Simulation summary

Bi$_{3}$SbSe$_{6}$ in R3m was studied in PBE0, where its theoretical VBM–CBM gap equals 0.84 eV.
Within PBE, In$_{5}$AlN$_{6}$ in Cm (remark: doubtful: the gap is so narrow that the bands may be crossed or inverted) is found to have a theoretical VBM–CBM gap of 0.10 eV.
A sheet of ordered InSe$_{0.75}$S$_{0.25}$ was studied in HSE06@PBE, where its theoretical VBM–CBM gap equals 2.12 eV.
Within PBE, Ni3Se2 in R32 (on the lattice of Ni3S2) is found to have a theoretical VBM–CBM gap of 0.00 eV.
ordered GaTe$_{0.25}$Se$_{0.75}$ in P3m1 (-0.5% uniaxial strain along [0001]) was studied in HSE06@PBE, where its theoretical VBM–CBM gap equals 1.05 eV.
Within PBE+D3, 3R-GaSe (+2% biaxial strain in the (0001) plane) is found to have a theoretical VBM–CBM gap of 0.28 eV. In experiments on unstrained GaSe (R3m), the band gap is 2.01 eV (295 K, photoluminescence peak).
Mg$_{2}$GeZnO$_{4}$ in P4mm was studied in HSE06@PBE, where its theoretical VBM–CBM gap equals 1.43 eV.
Within HSE06@PBE, ordered Sr$_{0.5}$Ca$_{0.5}$HfO$_{3}$ in I$\bar{4}$2m is found to have a theoretical VBM–CBM gap of 6.03 eV.
Within PBE, BC$_{2}$O in P222$_{1}$ (on the lattice of BC2N) is found to have a theoretical VBM–CBM gap of 0.00 eV.
ordered Hf$_{1.5}$Zr$_{1.5}$Al$_{3}$C$_{5}$ in P$\bar{3}$m1 (-3% uniaxial strain along [0001]) was studied in PBE, where its theoretical VBM–CBM gap equals 0.00 eV.
ordered Hg$_{0.5}$Zn$_{0.5}$S in P3m1 (+0.8% uniaxial strain along [0001]) was studied in HSE06@PBE, where its theoretical VBM–CBM gap equals 1.26 eV.
Within GW (G0W0 from LDA), B1 MgO is found to have a theoretical VBM–CBM gap of 7.19 eV. Experimentally, it has a band gap of 7.6 eV.